Computed values

| Compound | Symmetry | Case | Method | Remark | Result | expt. |
|---|---|---|---|---|---|---|
| MoSSe | P-3m1 | sheet, 1 layer | r2SCAN | - | calculated smallest valence-to-conduction band gap at the same k-point 1.785 eV | - |
| Ge$_{2}$N$_{2}$O (010) surface | Cmc2$_{1}$, No. 36 | 11.7 Å slab | HSE06@PBE | - | conduction band minimum below the vacuum level 4.5 eV | - |
| BiAuO$_{3}$ (010) surface | Ama2, No. 40 | 19.8 Å slab | PBEsol | - | ionisation energy 5.4 eV | - |
| ordered MoS$_{1.5}$Te$_{0.5}$ | Cm, No. 8 | nanosheet, 1 monolayer | PBE+D3(BJ) | - | conduction band minimum below the vacuum level 3.9 eV | - |
| VCoB$_{2}$ | I$\bar{4}$m2, No. 119 | - | PET-OMat-S (machine-learned potential) | - | cell volume per atom 8 Å³/atom | - |
| beta-silver selenide (100) surface | - | 9.0 Å slab | PBEsol | - | conduction band minimum below the vacuum level 4.3 eV | - |
| IrPtSi$_{2}$ (010) surface | Pmc2$_{1}$, No. 26 | 6.0 Å slab | PET-OMAD-S (machine-learned potential) | - | surface energy per unit area 2.1 J/m² | - |
| ordered Sn$_{0.1}$Si$_{0.4}$Ge$_{0.5}$ | Cm, No. 8 | Si$_\text{Ge}$[0] center (site 4 of 5), pure-element reservoirs, 30-atom supercell | PBEsol | doubtful: it includes the strain energy of another functional's geometry | ΔE$_{f}$ 0.0 eV | - |
| ZrSnS4 | - | (110) film, about 8 Å thick ({100} on the underlying cubic axes), with Se for the outermost S | r2SCAN | - | ionisation energy 6.3 eV | - |
| NiFe (10$\bar{1}$0) surface | R$\bar{3}$m, No. 166 | 5.7 Å slab | PBEsol | - | net magnetization 1.7 μB/atom | - |
| ordered CuIn$_{0.5}$Al$_{0.5}$O$_{2}$ (010) surface | C2/m, No. 12 | 7.6 Å slab | PBEsol | - | conduction band minimum below the vacuum level 4.3 eV | - |
| 2H-WSSe | P63mc | neutral Se vacancy, 24-atom cell, from the pure elements | PET-OMat-S (machine-learned potential) | doubtful: it includes the strain energy of another functional's geometry | ΔE$_{f}$ 2.7 eV | - |
| ordered InP$_{0.5}$Sb$_{0.5}$ | R3m, No. 160 | - | PBE | - | mean density of states in a window of roughly ±0.2 eV centred on E$_{F}$ 0.041 states/eV per atom | - |
| SnPtSe$_{4}$ | P2/m, No. 10 | nanosheet, 4 ML | optB88-vdW | - | conduction band minimum below the vacuum level 5.2 eV | - |
| LaSi2NbO8 | I-4m2 | (100) surface, 3.5 Å film | PBE | - | ionisation energy 6.7 eV | - |
| Ag$_{2}$CuSn (010) surface | P2$_{1}$/m, No. 11 | 4.6 Å slab | PBEsol | - | work function 4.5 eV | - |
| ordered PbS$_{0.75}$Se$_{0.25}$ | Pmmm, No. 47 | P$_\text{Se}$ center, 1 in every 4 substituted | r2SCAN | - | lattice parameter a 4.246 Å; cell parameter along the b axis 5.996 Å; unit-cell edge length c 8.480 Å; ⟨d⟩ from the doped site to its 6 NNs 2.926 Å; volume change per atom -1.427 % | - |
| Al2CS | Cm | neutral Al vacancy (3-fold site), under -1.6% of biaxial strain in the (11-20) plane (on the ordered crystal's own axes), 32-atom cell | LDA | - | total spin moment per cell 0.999 μ_B; highest spin moment of any atom 0.143 μ_B | - |
| InGa$_{2}$PAs$_{2}$ (100) surface | I$\bar{4}$m2, No. 119 | 8.1 Å slab | HSE06@PBE | - | ionisation energy 5.3 eV | - |
| Ga$_{4}$ScAlAs$_{6}$ | Cm, No. 8 | Vac$_\text{As}$[0] center (site 4 of 6), 36-atom host supercell | PBE | doubtful | total spin moment per cell 0.258 μ_B; highest spin moment of any atom 0.019 μ_B | - |
| InScO$_{3}$ (100) surface | C2/m, No. 12 | 17.2 Å slab | LDA | - | ionisation energy 6.5 eV | - |
| ordered Na$_{0.5}$Li$_{0.5}$Se$_{0.75}$S$_{0.25}$ | P3m1, No. 156 | - | revPBE | - | electron band mass 0.28 m_e | - |
| niobium phosphide (110) surface | I4$_{1}$md, No. 109 | 5.9 Å slab | rev-vdW-DF2 | doubtful: it includes the strain energy of another functional's geometry | surface energy per unit area 2.4 J/m² | - |
| Rb$_{2}$NiTe$_{2}$ (010) surface | Immm, No. 71 | 8.2 Å slab | rev-vdW-DF2 | doubtful: it includes the strain energy of another functional's geometry | surface energy per unit area 0.4 J/m² | - |
| Hf3SnZr4S16 | C2/m | - | rev-vdW-DF2 | - | electron band mass 0.52 m_e | - |
| lutetium nickel borocarbide | I4/mmm, No. 139 | Vac$_\text{C}$[0] center, 30-atom host supercell | LDA | - | mean radial displacement of the defect's first coordination shell (positive outward) 0.009 Å; maximum host-atom displacement 0.071 Å | - |
| HfZrCN | P3m1, No. 156 | C$_\text{N}$[0] center, 36-atom host supercell | PBEsol | - | mean density of states in a window of roughly ±0.4 eV centred on E$_{F}$ 0.324 states/eV per atom | - |
| CdI2-type tin diselenide | - | - | PBE+D3(BJ) | - | calculated largest energy gap near the Fermi level 0.295 eV; calculated energy of the lowest unoccupied state relative to the highest occupied state 0.295 eV | band gap = 1.21 eV (300 K, piezoreflectance) |
| diplatinum silicide | I4/mmm, No. 139 | Vac$_\text{Si}$[0] center, silicon-rich, 24 atoms/cell | PET-OMat-S (machine-learned potential) | - | ΔE$_{f}$ 2.3 eV | - |
| RuNiGe$_{2}$ (100) surface | P2$_{1}$, No. 4 | 14.1 Å slab | PBEsol | - | mean nearest-neighbour distance 2.417 Å; film thickness t from the outermost nuclear positions 12.69 Å; closest atom–atom distance 2.359 Å | - |
| ordered Ga$_{0.2}$Al$_{0.8}$N | C2/m, No. 12 | - | PBE0 | - | calculated largest energy gap near the Fermi level 5.390 eV; calculated energy of the lowest unoccupied state relative to the highest occupied state 5.390 eV | - |
| V$_{2}$NbTa$_{2}$C$_{5}$ (001) surface | Immm, No. 71 | 23.0 Å slab | revPBE | - | work function 3.6 eV | - |